DFT results

We ran G0W0@r2SCAN on marcasite-type OsSb₂ (based on the r2SCAN crystal structure) and found that its calculated least direct gap is 1.10 eV.
When defect stannite HgIn₂Te₄ is calculated with revPBE+D3, the volume is 33.8 Å³ per atom. In the lab, HgIn2Te4 (I-4) shows a volume of 33.81 Å³/atom (diffraction).
When YAuGe (P6₃mc) is calculated with vdW-DF3-opt2, the energy of formation is -0.89 eV per atom.
When rocksalt TaN is calculated with RPBE, the energy of formation is -0.64 eV per atom. Measurements on TaN (phase not stated) find a formation enthalpy of -252.3 kJ/mol, or -1.307 eV/atom (298 K).
When MnSn2 (I4/mcm) is calculated with r2SCAN0, the volume is 22.3 Å³ per atom. In experiments on it, the volume is 19.94 Å³/atom (157 K, diffraction).
When grossite (CaAl₄O₇) is calculated with DFT-PBEsol, the volume is 12.4 Å³ per atom. When it is measured, the volume is 12.40 Å³/atom (diffraction).
We ran HSEsol on defect chalcopyrite HgGa₂S₄ and found that its volume is 22.1 Å³ per atom. As measured, HgGa2S4 (I-4) has a volume of 22.21 Å³/atom (diffraction).
We ran LAK on orthorhombic CuFe₂S₃ (remark: in its own antiferromagnetic order) and found that its net moment is 0.00 μB per atom.
When CrF₃ (R3̄c) is calculated with r2SCAN+D4, the energy of formation is -3.13 eV per atom. In the lab, it shows a formation enthalpy of -1159 kJ/mol (hexagonal, 298 K).
When Dy2O3 (Ia-3) (on the r2SCAN structure) is calculated with DFT-HSE06 (remark: 4f levels left out), the calculated band gap is 5.48 eV. In the lab, it shows a band gap of 4.9 eV.
When layered LiVO₂ is calculated with BEEF-vdW, the energy of formation is -2.27 eV per atom.
We ran DFT-r2SCAN on GdRh₂Si₂ (I4/mmm) and found that its lattice constant a is 4.049 Å and its lattice constant c is 10.022 Å. Experiment gives it a = 4.042, c = 9.986 Å (ThCr2Si2-type tetragonal, powder X-ray diffraction).
When Heusler Ni₂TiGa (Fm3̄m) is calculated with rev-vdW-DF2, the net moment is 0.00 μB per atom.
We ran revPBE+D3 on full-Heusler Ru₂VGe and found that its volume is 13.0 Å³ per atom.
We ran HSEsol on HoFeO₃ (Pnma) and found that its volume is 10.8 Å³ per atom. In experiments on it, the volume is 11.22 Å³/atom (diffraction).
We ran r2SCANh on CaCl2-type CaBr2 (Pnnm) and found that its lattice constant a is 6.587 Å, its lattice constant b is 6.931 Å and its lattice constant c is 4.338 Å. In the lab, it shows a = 6.584, b = 6.871, c = 4.342 Å (diffraction, on the paper's own axes).
When L12 FeNi3 (Pm-3m) is calculated with HSE06+D3, the lattice constant a is 3.510 Å. Experimentally, it has a = 3.552 Å (ordered Cu3Au type).
When AsSeI (P21/c) is calculated with r2SCAN-L, the calculated band gap is 1.58 eV.
We ran HSE06 with spin-orbit coupling on cubic BaZrO₃ (Pm3̄m) (based on the r2SCAN crystal structure) and found that its calculated least direct gap is 4.90 eV. Experiment gives it a smallest direct gap of 4.89 eV (cubic perovskite, UV-visible transmittance).
We ran PBEsol+U on Gd₂CuO₄ (I4/mmm) (at the r2SCAN-D3 optimized geometry) (remark: on the structure from r²SCAN+D3, of the electrons alone, at long wavelengths) and found that its refractive index is 2.63 and its birefringence is 0.642.
When Ni3(BO3)2 (Pnnm) is calculated with revPBE+D3 (remark: D3 may have made this false), the energy of formation is -1.34 eV per atom.
We ran MS2 on wolframite-type MgWO₄ (P2/c) and found that its isotropic shear modulus is 67.9 GPa, its isotropic Young's modulus is 177 GPa, its isotropic Poisson's ratio is 0.303, its elastic constant C11 is 228 GPa, its elastic constant C12 is 103 GPa and its elastic constant C13 is 104 GPa.
When KPb₂Cl₅ (P2₁/c) is calculated with DFT-HSE06 (remark: it relaxed far from the starting structure), the lattice constant a is 8.889 Å, the lattice constant b is 8.099 Å, the lattice constant c is 12.657 Å and the cell angle β is 90.21 degrees.
We ran PBE+D3 on NiSO₄ (Cmcm) (remark: D3 may have made this false; in its own antiferromagnetic order) and found that its net moment is 0.00 μB per atom.